Computed values

perfluoronaphthalene (C10F8), under 1.5 GPa pressure by r2SCAN+D3(BJ) (remark: doubtful: two programs disagree under rVV10) → cell parameter a 8.518 Å, length of lattice vector c 8.291 Å, ΔV/V -9.169 %
orthorhombic Cu2CdGeS4, uniaxially strained by +1.6% along [001] by PET-OMAD-S (machine-learned potential) → volume per atom 19.5 Å³/atom [experiment: unstrained Cu2CdGeS4 (Pmn21): volume = 19.85 Å³/atom (diffraction)]
AgPbOBr in P4/nmm by r2SCAN+rVV10 → volume per atom 26.4 Å³/atom
Ho2CN2O2 in P-3m1, under 20 GPa pressure by CAM-B3LYP → total magnetic moment per atom 1.14 Bohr magnetons per atom
MnNi6Hg in P4/mmm by SevenNet-l3i5 (machine-learned potential) → enthalpy of formation 0.07 eV per atom
ZrSnSe2S2 in P-4, under 3 GPa pressure by HSE06@PBE → calculated lowest direct band-gap energy E_dir 1.886 eV
C2Cl4N3P in Cmcm, at 8 GPa by DFT-LDA → lowest zone-center optical phonon frequency (negative if imaginary) 18.57 cm-1
Pd2CuAl in P4/mmm by r²SCAN → volume per atom 13.6 Å³/atom
CsRbLa2O4 in P-6m2, -1% uniaxial strain along [1-100] by DD-RSH-CAM → calculated bandgap energy 5.61 eV
Ge3Se2S in Amm2, biaxially strained by -1.6% in the (001) plane by r2SCAN+rVV10 → cell parameter a 3.660 Å, unit-cell parameter b 8.874 Å, length of lattice vector c 8.323 Å, density ρ 5.011 g/cm3, mean nearest-neighbor separation 2.483 Å, shortest Se–neighbor distance in the first coordination shell 2.492 Å
Ti3GeN2 in P6_3/mmc, biaxially strained by -2.25% in the (11-20) plane by PBEsol+DMFT → largest local d moment surviving at long times in the paramagnet 0.059 Bohr magnetons, largest instantaneous d-shell moment m_inst 1.549 Bohr magnetons, mass enhancement factor 1.168
Ba2CoAu in R3m by DFT-LDA → electronic density of states near the Fermi level (within about 0.2 eV) 1.477 states/eV per atom, spin polarization near the Fermi level -45.17 %, largest local spin magnetic moment μ_spin 1.177 Bohr magnetons
Sb2O2Se in Immm, at 2 GPa by r²SCAN → cell parameter a 3.813 Å, unit-cell parameter b 4.091 Å, length of lattice vector c 12.99 Å, density ρ 5.811 g/cm3, mean nearest-neighbor separation 2.354 Å, shortest Se–neighbor distance in the first coordination shell 2.848 Å
SrAgIn in P-62m by GGA-PBEsol → electronic density of states near the Fermi level (within about 0.2 eV) 0.614 states/eV per atom, GH 23.11 GPa, VRH Young's modulus 59.26 GPa, second-order elastic constant C11 70.43 GPa, second-order elastic constant C12 28.22 GPa, second-order elastic constant C13 35.03 GPa
Ga8N4As3Sb in P3m1 by GGA-PBEsol → calculated bandgap energy 0.00 eV
Ga6AsP5 in C222, uniaxially strained by -0.8% along [010] by GGA-PBEsol → calculated bandgap energy 1.30 eV